monoclinic Hf<sub>2</sub>TiMoSi<sub>8</sub> in #3 by SevenNet-0 (machine-learned potential) -> formation energy from the elements -0.55 eV atom⁻¹
orthorhombic MnNiF<sub>4</sub> in #65, neutral vacancy on the F sublattice (V<sub>F</sub>) (next to 1 Mn and 2 Ni), 24-atom supercell by DFT-PBEsol (remark: doubtful) -> calculated largest E<sub>g</sub> near the Fermi energy 0.451 eV
CaMgGe2Si2 in R3m, neutral C interstitial, 24-atom cell by DFT-PBEsol -> displacement d<sub>max</sub> of the most displaced host atom 0.699 Å
NiAs-type chromium antimonide in #194 by SevenNet-0 (machine-learned potential) -> atomic volume 20.5 Å3/atom; vs observed: volume 19.88 Å³/atom (diffraction)
hexagonal Ta<sub>2</sub>ZrN<sub>3</sub> (10-10) in #189, 18.3 Å thin film by optB88-vdW (remark: doubtful: it includes the strain energy of another functional's geometry) -> surface energy per unit area 3.08 J/m²
orthorhombic YScInN<sub>3</sub> (010) in #44, 9.5 Å thin film by HSEsol -> valence band maximum below the vacuum level 4.57 eV
monoclinic In<sub>5</sub>P<sub>4</sub>As in #8, neutral vacancy on the P sublattice (V<sub>P</sub>) (site 2 of 4), 30-atom supercell by DFT-PBEsol (remark: doubtful) -> net spin magnetic moment per cell 0.003 Bohr magnetons, largest on-site spin moment 0.000 Bohr magnetons
triclinic Ga<sub>3</sub>Al<sub>3</sub>P<sub>5</sub>As in #1, neutral vacancy on the Al sublattice (V<sub>Al</sub>) (next to 1 As and 3 P), 24-atom cell, chemical potentials of the pure elements by DFT-PBE -> E<sub>f</sub> 4.41 eV
cubic MgCd<sub>3</sub>O<sub>4</sub> in #221 by PBE+D3 -> atomic volume 12.8 Å3/atom
rhombohedral LiPd<sub>4</sub>AgAl<sub>2</sub> in #166 by DFT-PBEsol -> cell length a 4.280 Å, c-axis lattice parameter 21.26 Å
monoclinic Ge<sub>3</sub>Si<sub>3</sub>N<sub>8</sub> in #5, B atom occupying a Si lattice site (B<sub>Si</sub>) (site 2 of 2), 1-in-6 replacement by r2SCAN+D3(BJ) -> calculated largest E<sub>g</sub> near the Fermi energy 3.032 eV, calculated E<sub>LUMO</sub> − E<sub>HOMO</sub> 0.000 eV
M'-YTaO4 in P2/c, (010) surface, 16.3 Å film by DFT-PBEsol -> valence band maximum below the vacuum level 7.63 eV
monoclinic Au<sub>5</sub>CuSn<sub>6</sub> in #12 by DFT-PBEsol -> minimum interatomic distance 2.599 Å
monoclinic Ti<sub>5</sub>SnN<sub>6</sub> in #12, neutral vacancy on the N sublattice (V<sub>N</sub>) (next to 2 Sn and 4 Ti), 24-atom cell, chemical potentials of the pure elements by DFT-r2SCAN -> E<sub>f</sub> 1.69 eV
wurtzite HgTe in P63mc by CHGNet 0.3.0 (machine-learned potential) -> atomic volume 36.9 Å3/atom; vs observed: HgTe (F-43m): volume 33.70 Å³/atom (diffraction)
trigonal In<sub>4</sub>Te<sub>2</sub>SeS in #156, Sb atom occupying a S lattice site (Sb<sub>S</sub>), 1-in-4 replacement by vdW-DF-C09 (remark: doubtful) -> net spin magnetic moment per cell 0.284 Bohr magnetons, largest on-site spin moment 0.056 Bohr magnetons